Computed values

HSE06+D3 predicts that cubanite (CuFe2S3) (space group Pnma) (remark: D3 may have made this false) has a volume per atom of 18.3 Å³ per atom. In experiments on it, the volume is 18.65 Å³/atom (diffraction).